First-principles data

With hybrid DFT (HSE06), we obtain for ScNbNi2Sn2 intermetallic [I-42d] a calculated smallest direct band-gap energy Eg,dir of 0.76 eV and a calculated E_gap with SO coupling of 0.76 eV. Calculations on zirconium monochloride [R-3m] with r2SCAN+rVV10 yield a net spin moment of 0.00 μB per atom. Calculations on the point defect v_V[0] in lithium nickel vanadium oxide Li7Ni5V6O24 [P-1] with r2SCAN+U yield a total magnetic moment change ΔM upon vacancy formation of -1 μB. Calculations on 2H-tantalum disulfide with r2SCAN+D4 yield a formation enthalpy of -1.22 eV atom⁻¹. Experiment gives it a formation enthalpy of -354 kJ/mol (powder, Kubaschewski's thermochemical tables). Calculations on the magnesium aluminum tin nitride MgAl2SnN4 [I-42m] with DFT (r2SCAN) yield a calculated band gap of 2.66 eV. Calculations on ordered In0.0625Al1.9375GeTe [P2] with HSEsol yield a calculated band gap of 1.54 eV. With DFT (r2SCAN), we obtain for the silver cadmium aluminum telluride AgCd2AlTe4 [I-42m] an electronic part of the relative permittivity at the r²SCAN level of 7.53. With DFT (r2SCAN), we obtain for the (130) surface plane of cadmium zinc sulfide Cd2ZnS3 [Imm2] a specific surface energy of 0.65 J m-2. With r2SCAN+U, we obtain for scandium vanadate [P2/c] a formation enthalpy of -3.01 eV atom⁻¹. With DFT (r2SCAN), we obtain for Th5Ge3 [P63/mcm] a net spin moment of 0.00 μB per atom. Calculations on the hafnium nickel germanide Hf3NiGe3 [C2/m] with DFT (r2SCAN) yield a formation enthalpy of -0.74 eV atom⁻¹. With DFT (r2SCAN), we obtain for Ba6SnNb4O18 [R-3m] a density ρ of 6.39 g/cm3, an E_hull (compound itself excluded from the hull) of -5 meV/atom and an E_coh of 6.25 eV atom⁻¹.